Benchmark for TiCrP (P-62m)

Lattice constant a: calculated: PBE 6.405 Å; r²SCAN 6.378 Å; PBEsol 6.344 Å | lab: 6.4 Å (diffraction)
Lattice constant c: calculated: r²SCAN 3.227 Å; PBEsol 3.2 Å; PBE 3.241 Å | lab: 3.29 Å (diffraction)
Volume: calculated: MACE-MPA-0 (machine-learned potential) 12.82 Å³/atom; PET-OMat-S (machine-learned potential) 12.76 Å³/atom; HSE12s 12.33 Å³/atom; r²SCAN 12.65 Å³/atom; rMS-RPBEl 12.71 Å³/atom; PBE 12.79 Å³/atom; MS-B86bl 12.68 Å³/atom; HSE06 12.4 Å³/atom; PET-MAD-S 1.6 (machine-learned potential) 12.72 Å³/atom; LDA 12.08 Å³/atom; optB88-vdW 12.82 Å³/atom; HSEsol 12.13 Å³/atom; PBEsol 12.39 Å³/atom | lab: 12.96 Å³/atom (diffraction)